O10Sr4Ti3 (space group I4/mmm) was studied in HSE06 hybrid DFT, where its calculated energy band gap equals 3.38 eV. Experiment gives O10Sr4Ti3 (I4/mmm) a band gap of 3.39 eV (film, 49.3 nm, in the basal plane, ellipsometry and reflectivity).
Sn2Te3(101) (space group Pnma) was studied in r2SCAN meta-GGA, where its WF equals 4.81 eV.
BeCdSi2P4 (space group I-4) was studied in HSE06 hybrid DFT, where its calculated minimum direct band gap equals 2.07 eV.
Sb2Sc3Se (space group C2/m) was studied in r2SCAN meta-GGA, where its density ρ equals 5.33 g cm⁻³, its energy relative to competing phases equals 20 meV atom⁻¹, its cohesive energy equals 4.62 eV/atom and its N(E_F) equals 0.36 per eV per atom.
Within r2SCAN+rVV10, SeTe3 (space group C2/m) is found to have a compression modulus of 51 GPa.
SrCu3Sn4O12 (space group Im-3) (element: Cu) was studied in PBEsol+U+V (U and V by linear response), where its largest magnetic moment on any atom calculated with PBEsol+U+V equals 0.71 μB.
Within r2SCAN meta-GGA, Co16Ge7Zr6(111) (space group Fm-3m) is found to have a surface formation energy of 2.04 J/m2.
Within Boltzmann equation in PET-OMat, on a structure that the potential relaxed and DFT didn't, O7V2Zn2 (space group C2/c) (temperature: 300) is found to have a relative coherence contribution to the lattice thermal conductivity at room temperature (BTE, machine-learned potential) of 17.89 %, a 4ph share of the total scattering rate of heat-carrying phonons at room temperature (phonon BTE with an ML potential) of 15.8 %, a thermal-conductivity-weighted median phonon mean free path at room temperature from the BTE with a machine-learning interatomic potential of 20.5 nm, a lattice thermal conductivity along the a axis at room temperature from the Boltzmann transport equation with a machine learning interatomic potential of 2.81 W m-1 K-1, a lattice thermal conductivity along the b axis at room temperature from the Boltzmann transport equation with a machine-learning potential of 2.57 W m-1 K-1 and a c-axis phonon thermal conductivity κ_ph at room temperature (Boltzmann transport equation, MLFF) of 2.68 W m-1 K-1.
AlMoO4 (space group Cmmm) was studied in Boltzmann equation in r2SCAN+U (remark: without scattering by spins), where its ratio of maximum to minimum directional lattice thermal conductivity at room temperature from the Boltzmann transport equation with r2SCAN+U equals 1.31, its r2SCAN+U BTE phonon thermal conductivity κ_ph in the direction of poorest heat conduction at room temperature equals 18.29 W m-1 K-1, its κ_l,avg (300 K, phonon BTE, r2SCAN+U) equals 21.83 W m-1 K-1 and its average lattice thermal conductivity at room temperature for a grain size of 50 nm (r2SCAN+U) equals 11.9 W m-1 K-1.
BLaO5Sn (space group P31) was studied in HSE06 hybrid DFT, where its calculated energy band gap equals 4.55 eV.
Within r2SCAN+rVV10, Sc2SbTe (space group P63/mmc) is found to have a compression modulus of 72 GPa.
Li2In5 (space group P4/mbm) was studied in r2SCAN meta-GGA, where its total magnetic moment per atom equals 0.00 μB/atom.